First-principles data

* zinc-blende GaAs (F-43m): PBE+D2 mean atomic volume 22 Å3/atom [observed: volume = 22.59 Å³/atom (diffraction)]
* LiAuTe4 (P2/c, #13): PET-MAD-S 1.6 (machine-learned potential) (remark: without LO-TO splitting) highest optical phonon frequency at Γ 327 1/cm
* Zn3Cd2MgO6 (P3m1, #156), (0001) plane strained biaxially by +2%, remaining dimensions unchanged: PBE calculated smallest direct gap 0.318 eV
* Na2H8AsPO10 (Pm), at 9 GPa: r2SCAN (remark: doubtful) harmonic mean of the directional hole effective masses 5.922 m_0
* Zn2AuMn3 (P-3m1, #164): PBE magnetic moment per atom 1.8 μ_B/atom
* ordered Cd0.25Zn0.75S0.75Te0.25 (P3m1, #156): PBEsol lowest Γ-point phonon frequency excluding acoustic modes (imaginary reported as negative) 36.87 1/cm
* NbW2ReTe8 (Pmm2): rev-vdW-DF2 CBM effective mass 2.07 m_0
* ordered GaP0.5As0.5 (P3m1, #156): GFN1-xTB (tight binding) Hill shear modulus 33.03 GPa, E_VRH 84.31 GPa, elastic stiffness c11 113.0 GPa, elastic stiffness c12 42.65 GPa, elastic stiffness c13 33.83 GPa, elastic stiffness c33 118.2 GPa
* GeSb2Te4 (R-3m, #166), -1% axial strain in the [1-100] direction: PBEsol (remark: doubtful) near-Fermi-level density of states (DOS, window half-width ≈ 0.2 eV) 0.323 states/eV per atom
* VTiO4 (Pc, #7): PW91 near-Fermi-level density of states (DOS, window half-width ≈ 0.4 eV) 0.358 states/eV per atom, largest atomic spin magnetic moment 0.917 Bohr magnetons
* antifluorite ReK2Br6, (001) plane strained biaxially by +2.4%, remaining dimensions unchanged: r2SCAN (remark: not the ground state) average nearest-neighbour interatomic distance 2.796 angstrom, shortest Br nearest-neighbour distance 2.522 angstrom, distance from Br to its farthest first-shell neighbor 2.528 angstrom
* In5RhCe (P4/mmm, #123): PW91 near-Fermi-level density of states (DOS, window half-width ≈ 0.2 eV) 1.174 states/eV per atom, spin polarization near the Fermi level 48.60 %, largest atomic spin magnetic moment 0.555 Bohr magnetons [observed: ordered moment = 0.8 μB (for Ce, approximate value)]
* BaSrZr2O6 (Amm2), +2.25% shear strain between [100] and [010]: PBE calculated smallest direct gap 3.504 eV
* GaCa3N3 (P4/mmm, #123): PBEsol near-Fermi-level density of states (DOS, window half-width ≈ 0.2 eV) 0.229 states/eV per atom
* GeHf5N8 (Pm, #6): PET-MAD-S 1.6 (machine-learned potential) Hill shear modulus 40.62 GPa, E_VRH 109.4 GPa, Poisson's ratio (Voigt–Reuss–Hill average) 0.346, longitudinal acoustic velocity (polycrystalline average) 4.536 km/s, transverse wave speed cT in a polycrystalline solid 2.200 km/s, Debye temperature from elastic constants 297.0 K
* griceite (LiF): RPBE mean atomic volume 9 Å3/atom [observed: volume = 8.17 Å³/atom (diffraction)]
* NiCo3Fe4 (Pmm2, #25): SevenNet-l3i5 (machine-learned potential) lowest Γ-point phonon frequency excluding acoustic modes (imaginary reported as negative) 95.14 1/cm
* Ba2STe (R-3m), +1.5% biaxial strain in the (0001) plane: GW (G0W0 from PBE) calculated band gap 2.8 eV
* Y3CF5 (P-62m, #189): optB88-vdW calculated smallest direct gap 1.360 eV
* ordered Sn1.5Ge0.5SiN4 (Pm, #6), under biaxial strain of -2.4% in the (001) plane: MACE-MPA-0 (machine-learned potential) energy difference ΔE with respect to the unstrained lattice 9.732 meV per atom, mean in-plane normal stress in the tension-positive convention -4.872 GPa
* GaAl2N3 (I-4m2): PET-MAD-S 1.6 (machine-learned potential) (remark: without LO-TO splitting) highest optical phonon frequency at Γ 783 1/cm
* LuSi2NbO8 (I-4m2, #119): PBEsol formation energy per atom -3.1 eV/atom
* NbTi5N6 (C2/m, #12): GFN1-xTB (tight binding) mean atomic volume 9 Å3/atom
* cubic ZrBaO3 (Pm-3m, #221), (110) plane strained biaxially by +2.4%, remaining dimensions unchanged: PBE average nearest-neighbour interatomic distance 2.315 angstrom, shortest Zr nearest-neighbour distance 2.140 angstrom, distance from Zr to its farthest first-shell neighbor 2.165 angstrom
* Cu3MnNi4 (I4/mmm, #139): MACE-MPA-0 (machine-learned potential) Hill shear modulus 74.51 GPa, E_VRH 193.3 GPa, elastic stiffness c11 281.3 GPa, elastic stiffness c12 59.80 GPa, elastic stiffness c13 133.3 GPa, elastic stiffness c33 215.2 GPa
* BiNbC2 (P63mc), at 1 GPa: PBE+D3(BJ) relative volume variation -1.867 %
* Ge5SiP6 (Cm, #8), +1.2% axial strain in the [100] direction: LDA (remark: doubtful: the gap is so narrow that the bands may be inverted) CBM effective mass 0.28 m_0
* ErSi2 (P6/mmm), +2% uniaxial strain along [0001]: PBEsol lattice constant a 3.999 angstrom, lattice constant c 3.879 angstrom, ρ 6.904 g cm⁻³, average nearest-neighbour interatomic distance 2.545 angstrom, shortest Si nearest-neighbour distance 2.309 angstrom, distance from Si to its farthest first-shell neighbor 2.309 angstrom [observed: unstrained ErSi2 (AlB2 type, P6/mmm): a = 3.799, c = 4.089 Å; unstrained ErSi2 (P6/mmm): density = 7.31 g/cm³ (X-ray density)]
* SnCd5 (R32, #155): revPBE mean atomic volume 25 Å3/atom
* antiperovskite GaCr3N (Pm-3m, #221): LDA (VWN) calculated band gap 0.0 eV
* RbCsO (F-43m, #216), under biaxial strain of -1% in the (001) plane: HSE06@PBE calculated band gap 3.1 eV
* anti-Ruddlesden-Popper Ca4Sb2O: SevenNet-l3i5 (machine-learned potential) mean atomic volume 26 Å3/atom [observed: volume = 25.53 Å³/atom (diffraction)]